First-principles data

| crystal | symmetry | case | observed | theory | remark | result |
|---|---|---|---|---|---|---|
| Co4FeGa2V | P4/mmm | - | - | DFT-r2SCAN | - | bulk modulus 194 GPa |
| pure-silica zeolite A (SiO2) | - | oxygen-site nitrogen | - | r²SCAN, against HSE06's band edges | - | defect's donor level, below the conduction-band bottom 6.40 eV; defect's deepest level, from the nearer band edge 3.47 eV; defect's acceptor level, above the valence-band top 3.90 eV; defect's classical barrier to capture 1.47 eV; peak energy of the acceptor's emission 2.68 eV |
| C5Hf6O | C2/m | (131) surface | - | DFT-r2SCAN | - | work function 3.09 eV |
| Gd2K2Sb2Se9 | C2/m | - | - | r²SCAN+rVV10 | - | shear modulus 18 GPa; Young's modulus 46 GPa |
| Cu2ScO4 | C2/c | - | - | r²SCAN, Reuss's bound at 300 K | - | Reuss bulk modulus at 300 K by r2SCAN 177.1 GPa |
| CoGa15Bi8P8 | C2 | (20-3) surface | - | r²SCAN+rVV10 | - | surface energy 0.72 J/m² |
| Ba12O28Ru3V | P1 | - | - | DFT-HSE06 | - | theoretical band gap 0.49 eV |
| Cu7Si | Fm-3m | interstitial H | - | DFT-r2SCAN | - | binding energy of one added H atom -0.58 eV; volume that one added H atom takes up 3.1 Å³; change of the cell's net moment with one H atom added 0.00 μB |
| Co3FeNi3 | P63/m | - | - | DFT-r2SCAN | - | energy of formation -0.05 eV per atom |
| As2TeSe6 | C2/m | (110) surface | - | r²SCAN+D4 | perhaps lowered by a distortion | surface energy 0.21 J/m² |
| GePdTe | Pca21 | (010) surface | - | the study of adsorption in BEEF-vdW (on RPBE's structures) | - | spread of the adsorption energy of H over BEEF-vdW's ensemble 0.14 eV; spread of the adsorption energy of S over BEEF-vdW's ensemble 0.15 eV; spread of the adsorption energy of H less that of S over BEEF-vdW's ensemble 0.09 eV |
| β-Si3N4 | P63/m | - | electronic permittivity 4 | DFT-r2SCAN | - | electronic permittivity by r2SCAN 4.00 |
| Co5Ge2Mn | I4/mmm | - | - | DFT-r2SCAN | - | theoretical band gap 0.00 eV |
| stannite copper cadmium tin selenide | I-42m | (001) surface | - | RPBE | - | adsorption energy of CO by RPBE -0.36 eV; adsorption energy of COOH by RPBE 0.73 eV; adsorption energy of CO less that of COOH by RPBE -1.09 eV |
| orthorhombic MgSiN2 | Pna21 | (100) surface | - | DFT-r2SCAN | - | semilocal electron affinity 0.92 eV; semilocal ionisation energy 5.68 eV |
| Al2LaMg4 | Cmmm | (131) surface | - | DFT-r2SCAN | - | work function 3.88 eV |
| CsPdTe | C2/m | (100) surface | - | the study of adsorption in BEEF-vdW (on RPBE's structures) | - | spread of the adsorption energy of H over BEEF-vdW's ensemble 0.10 eV; spread of the adsorption energy of S over BEEF-vdW's ensemble 0.09 eV; spread of the adsorption energy of H less that of S over BEEF-vdW's ensemble 0.12 eV |
| Ag2CdS2Se2Sn | C2 | - | - | HSEsol | - | volume 25.4 Å³ per atom |
| Hf24MnGe15 | Imm2 | - | - | DFT-r2SCAN | - | net moment 0.07 μB per atom |
| Al18Mg3Ta2 | Fd-3m | - | - | DFT-r2SCAN | - | spin polarisation of the current, negative for the minority spin 0.00 %; lowest plasma frequency of any direction 2.38 eV; highest plasma frequency of any direction 2.38 eV; resistivity times mean free path 33.1 10⁻¹⁶ Ω m²; resistivity times mean free path, along the best axis 33.1 10⁻¹⁶ Ω m²; resistivity times mean free path, along the worst axis 33.1 10⁻¹⁶ Ω m² |
| In4S2Se3 | C2/m | - | - | r²SCAN+rVV10 | - | energy of formation -0.64 eV per atom |
| CoGe2MgO6 | C2/c | - | - | DFT-r2SCAN | - | density 4.93 g/cm³; energy above competing phases 19 meV/atom; cohesive energy 5.03 eV/atom |
| double perovskite strontium aluminum tantalate | - | - | - | DFT-r2SCAN | - | bulk modulus 188 GPa |
| CaO4Sr | C2 | - | - | DFT-r2SCAN | - | volume 13.8 Å³ per atom |
| monoclinic Y2O3 | C2/m | - | Y2O3 (Ia-3): formation enthalpy -1906 kJ/mol, or -3.951 eV/atom (298 K) | DFT-HSE06 | - | energy of formation -3.67 eV per atom |
| MoN2Ti | P-6m2 | - | - | DFT-r2SCAN | - | energy above competing phases 164 meV/atom; states at Fermi level 0.44 per eV per atom |
| Ce3O2Se3 | I4/mmm | temperature: 1200 | - | PET-OMat, by classical dynamics | - | mean linear thermal expansion from 300 K to 1200 K in dynamics under a universal potential 17.6 10⁻⁶/K |
| AgLiO | I4/mmm | - | - | DFT-r2SCAN | - | net moment 0.00 μB per atom |
| V4SiC2 | Cmcm | interstitial Ni | - | DFT-r2SCAN | - | binding energy of one added Ni atom -2.51 eV; volume that one added Ni atom takes up 13.9 Å³; change of the cell's net moment with one Ni atom added 0.00 μB |
| Y2ZnSe4 | Fd-3m | - | - | DFT-r2SCAN | - | density 4.93 g/cm³; energy above competing phases 49 meV/atom; cohesive energy 4.60 eV/atom |
| Ca7KO16 | P1 | (01-1) surface | - | DFT-r2SCAN | - | surface energy 0.59 J/m² |
| CaLaCo4Ge4 | P4/mmm | - | - | DFT-r2SCAN | - | bulk modulus 96 GPa |